monoclinic NbRuTa$_2$Zr$_2$ [#12] / v2-sregTM / calculated band gap: 0.00 eV
tetragonal GeO$_4$Ti [#119] / MS0 / calculated band gap: 2.99 eV
MgTiP2O8 [C2/m] / HSE06 / calculated band gap: 3.68 eV
tetragonal AuHf$_2$Ni$_2$ [#127] / HSE06 / calculated band gap: 0.00 eV
trigonal CoCu$_2$Pt$_2$ [#164], at the lattice parameters of CoNi$_2$Cu$_2$ / PBEsol+DMFT / calculated band gap: 0.00 eV
Ir2Sn2SeS [Pc], +2.4% biaxial strain in the (010) plane / HSE06 / calculated band gap: 0.96 eV
ZrAl3-type Pd3In [I4/mmm], -1.5% biaxial strain in the (110) plane, other dimensions held / PBEsol / calculated band gap: 0.00 eV
B2 FeSi / PBEsol+DMFT / calculated band gap: 0.00 eV [expt.: FeSi (cubic B20, P213): band gap 0.07 eV (single crystal, 10 K, infrared reflectivity with Kramers-Kronig analysis)]
tetragonal O$_6$Pb$_2$WZn [#87] / DD-RSH-CAM / calculated band gap: 3.75 eV
monoclinic ordered Cs$_{0.5}$K$_{0.5}$TiO$_6$I [#5], (001) biaxial strain, ε = +0.8% / HSE06 / calculated band gap: 3.78 eV
SrYAuS3 [Cmcm] / GW (G0W0 from r2SCAN) / calculated band gap: 2.62 eV
tetragonal AsBrH$_4$ [#129] / HSE06+D3 / calculated band gap: 5.03 eV
tetragonal Al$_4$CuIr$_5$ [#123] / WC / calculated band gap: 0.00 eV
monoclinic ordered Cs$_{0.5}$Rb$_{0.25}$K$_{0.25}$CdSb [#12], pressure: 6 GPa / HSE06 (remark: doubtful: the cell's symmetry or starting geometry may have kept it from a lower structure) / calculated band gap: 0.27 eV
cubic AlMoNiTa [#216], uniaxial strain ε = +1.5% along [001] / TPSS / calculated band gap: 0.00 eV
triclinic S$_6$SnTa$_2$ [#2] / HSE06+D3(BJ) (remark: doubtful) / calculated band gap: 0.29 eV
triclinic ordered Hf$_{0.5}$Ti$_{0.5}$VSeTe$_3$ [#1] / HSE06+D3(BJ) / calculated band gap: 0.00 eV
monoclinic Br$_2$Cl$_4$Cs$_2$Hf [#12] / HSE06 / calculated band gap: 5.04 eV
PbHg3Te4 [Pm] / rMS-RPBEl (remark: doubtful: a label or description may not fit the structure that was computed) / calculated band gap: 0.00 eV
monoclinic ordered Mo$_{0.5}$W$_{0.5}$Pt$_2$ [#12], (100) biaxial strain, ε = +1.6% / HSE06 / calculated band gap: 0.00 eV
Fe4STe3 [P4mm] / vdW-DF-cx / calculated band gap: 0.00 eV
NbMnNi2 [I4/mmm], spins parallel / rVV10 / calculated band gap: 0.00 eV
rhombohedral FeO$_3$Ti [#161] / EV93 (remark: doubtful: the gap is so narrow that the bands may be crossed or inverted) / calculated band gap: 0.02 eV
tetragonal ordered Mg$_{0.125}$Cd$_{0.75}$Zn$_{0.125}$S [#111], pressure: 1 GPa / HSE06 / calculated band gap: 2.57 eV